ferroelectric orthorhombic ZrO2, substitutional Ca on the Zr site, 12.5% Ca doping | HSE06 | calculated largest gap near EF 3.539 eV | calculated gap between the highest occupied and lowest unoccupied levels 0.806 eV | net μ_spin per cell 2 Bohr magnetons | largest single-site spin moment (m_max) 0.542 Bohr magnetons [expt.: undoped ZrO2 (phase not stated): band gap = 6.0 eV (298 K)]
HfSiO4 (#141), substitutional Pb on the Hf site, site fraction 1/6 | M11 | calculated largest gap near EF 8.775 eV | calculated gap between the highest occupied and lowest unoccupied levels 8.775 eV [expt.: undoped HfSiO4 (amorphous): band gap = 6.0 eV]
Cs2V5O13 (I4mm) | HSE06 | calculated largest gap near EF 2.515 eV | calculated gap between the highest occupied and lowest unoccupied levels 2.515 eV | largest single-site spin moment (m_max) 0.713 Bohr magnetons
Th2NBiO (#119), substitutional P on the N site, site fraction 1/5 | HSEsol | calculated largest gap near EF 0.752 eV | calculated gap between the highest occupied and lowest unoccupied levels 0.752 eV
InAgSe2 (#166), substitutional Tl on the In site, site fraction 1/7 | HISS | calculated largest gap near EF 0.503 eV | calculated gap between the highest occupied and lowest unoccupied levels 0.503 eV [expt.: undoped InAgSe2 (chalcopyrite, I-42d): band gap = 1.24 eV (300 K)]
Al5InSb6 (#8), substitutional Te on the Sb site (site 6 of 6), site fraction 1/18 | HSE06 | calculated largest gap near EF 1.304 eV | calculated gap between the highest occupied and lowest unoccupied levels 0.000 eV
InScY6N8 (#10), substitutional La on the Y site (site 1 of 4), site fraction 1/12 | HISS | calculated largest gap near EF 1.992 eV | calculated gap between the highest occupied and lowest unoccupied levels 1.992 eV
2H-GaS, substitutional Te on the S site, site fraction 1/16 | PBEsol0 | calculated largest gap near EF 2.867 eV | calculated gap between the highest occupied and lowest unoccupied levels 2.867 eV [expt.: undoped GaS (P63/mmc): band gap = 2.53 eV]
Pb2CdSnSe4 (R-3m) | HSE06 | calculated largest gap near EF 0.612 eV | calculated gap between the highest occupied and lowest unoccupied levels 0.612 eV
ZnBa2AsSb (#11), neutral Ba vacancy defect (3-fold site), simulation box of 30 atoms | PBEsol+D3(BJ) | calculated largest gap near EF 0.436 eV | calculated gap between the highest occupied and lowest unoccupied levels 0.000 eV
PtCaF6 (#148) | r²SCAN+D3(BJ) | calculated largest gap near EF 3.245 eV | calculated gap between the highest occupied and lowest unoccupied levels 3.245 eV
ScGaAlN3 (Cmc21), neutral Sc vacancy, 24-atom cell | TPSS | calculated largest gap near EF 2.028 eV | calculated gap between the highest occupied and lowest unoccupied levels 0.000 eV
B6P5As (#8), neutral P vacancy defect (site 4 of 5), simulation box of 24 atoms | GW (G₀W₀@r²SCAN) (remark: doubtful: the cell, or its vacuum, may be too small for this result) | calculated largest gap near EF 1.431 eV | calculated gap between the highest occupied and lowest unoccupied levels 1.431 eV
sillimanite (Al2SiO5) (#62), substitutional Sn on the Si site, site fraction 1/4 | r²SCAN+rVV10 | calculated largest gap near EF 4.424 eV | calculated gap between the highest occupied and lowest unoccupied levels 4.424 eV [expt.: undoped Al2SiO5 (Pnma): band gap = 9.1 eV (single crystal, XPS valence edge plus core-level electron energy loss onset)]
SnSi2N4 (#9), neutral interstitial Li atom, simulation box of 28 atoms | HSE06 | calculated largest gap near EF 2.376 eV | calculated gap between the highest occupied and lowest unoccupied levels 0.000 eV
ScAlNb2O8 (Cm) | HSE06 | calculated largest gap near EF 4.955 eV | calculated gap between the highest occupied and lowest unoccupied levels 4.955 eV
SrBaSe2O6 (#148), substitutional Sb on the Se site, site fraction 1/8 | r²SCAN+D3(BJ)-ATM | calculated largest gap near EF 2.788 eV | calculated gap between the highest occupied and lowest unoccupied levels 1.070 eV
CaLiCl3 (#161), neutral Ca vacancy defect, simulation box of 40 atoms | HSE06 | calculated largest gap near EF 6.609 eV | calculated gap between the highest occupied and lowest unoccupied levels 0.023 eV | net μ_spin per cell 2 Bohr magnetons | largest single-site spin moment (m_max) 0.313 Bohr magnetons
NbTaLa2O8 (#3) | PBEsol+SOC | calculated largest gap near EF 3.472 eV | calculated gap between the highest occupied and lowest unoccupied levels 3.472 eV
clinohedrite (CaH2ZnSiO5), neutral H vacancy defect (site 2 of 2), simulation box of 40 atoms | r²SCAN+D3(BJ) | calculated largest gap near EF 3.061 eV | calculated gap between the highest occupied and lowest unoccupied levels 1.089 eV
TiBaF5 (#15) | B1WC | calculated largest gap near EF 4.759 eV | calculated gap between the highest occupied and lowest unoccupied levels 2.532 eV | largest single-site spin moment (m_max) 0.903 Bohr magnetons
MnCu2SiSe4 (#31) | LDA | calculated largest gap near EF 0.399 eV | calculated gap between the highest occupied and lowest unoccupied levels 0.399 eV
Tl2SeI4 (#139), neutral Tl vacancy defect, simulation box of 28 atoms | HSE06 | calculated largest gap near EF 1.807 eV | net μ_spin per cell 1 Bohr magnetons | largest single-site spin moment (m_max) 0.068 Bohr magnetons
chalcopyrite AlAgS2, substitutional Ir on the Al site, site fraction 1/8 | HSE06 (remark: doubtful) | calculated largest gap near EF 0.627 eV [expt.: undoped AlAgS2 (I-42d): band gap = 3.13 eV (single crystal, room-temperature gap)]
BiCd2AcO6 (#146), substitutional Ag on the Cd site (site 2 of 2), site fraction 1/6 | HSE06 | calculated largest gap near EF 1.920 eV | calculated gap between the highest occupied and lowest unoccupied levels 1.050 eV | net μ_spin per cell 1 Bohr magnetons | largest single-site spin moment (m_max) 0.456 Bohr magnetons
Al5GaPAs5 (#146) | HSE06 | calculated largest gap near EF 2.262 eV | calculated gap between the highest occupied and lowest unoccupied levels 2.262 eV
RhInNa2O4 (#10) | HSE06 | calculated largest gap near EF 3.057 eV | calculated gap between the highest occupied and lowest unoccupied levels 3.057 eV
Ga7P3As2Sb2 (#8) | HISS | calculated largest gap near EF 0.443 eV | calculated gap between the highest occupied and lowest unoccupied levels 0.443 eV
B3 AlSb, substitutional Nb on the Al site, site fraction 1/16 | r²SCAN0 | calculated largest gap near EF 2.370 eV | calculated gap between the highest occupied and lowest unoccupied levels 2.370 eV | net μ_spin per cell 2 Bohr magnetons | largest single-site spin moment (m_max) 1.511 Bohr magnetons [expt.: undoped AlSb (F-43m): band gap = 1.6 eV]
AlTl2NaF6 (#225) | DD-RSH-CAM | calculated largest gap near EF 7.430 eV | calculated gap between the highest occupied and lowest unoccupied levels 7.430 eV
PtHfS2Se2 (#156) | LDA | calculated largest gap near EF 0.295 eV | calculated gap between the highest occupied and lowest unoccupied levels 0.295 eV
Na5PuO6 (C2/m), neutral Pu-on-Na antisite (site 2 of 3), 36-atom cell | HSE06 | calculated largest gap near EF 1.951 eV | calculated gap between the highest occupied and lowest unoccupied levels 1.951 eV | net μ_spin per cell 10 Bohr magnetons | largest single-site spin moment (m_max) 2.979 Bohr magnetons